Calculated properties

Compound	Space group	measured	Theory	Result
NiTmCaGe3	Cmmm, orthorhombic	-	DFT (r2SCAN)	volume 19.8 Å³/atom
indium monoselenide (InSe)	I-4, tetragonal	InSe (phase not stated): formation enthalpy = -0.607 eV/atom (298 K)	vdW-DF3-opt2	E_f -0.40 eV/atom
In2CdRbP3	P3m1, trigonal	-	DFT (r2SCAN)	net spin moment 0.00 Bohr magnetons per atom
rock-salt CsH	Fm-3m	volume = 32.40 Å³/atom (diffraction)	DFT (r2SCAN)	volume 32.5 Å³/atom